First-principles data

## RuAgPt2 (P3m1, no. 156)
SevenNet-0 (machine-learned potential) results
bulk modulus: 204 GPa

## tetragonal platinum(II) sulfide
HSE06@PBE results
theoretical smallest direct gap: 1.572 eV
experiment: band gap 1.4 eV (powder, diffuse reflectance)

## KNa3H4 (Pm-3m)
PBEsol results
volume: 16.2 Å³ per atom

## Ti2AlC MAX phase (P63/mmc, no. 194), +2% biaxial strain parallel to (0001), zero out-of-plane strain
PBEsol results
phonon-limited resistivity at 300 K: 12.5 μΩ cm
experiment: unstrained Ti2AlC (P63/mmc): resistivity 22.6 μΩ cm (298 K, electrical conductivity)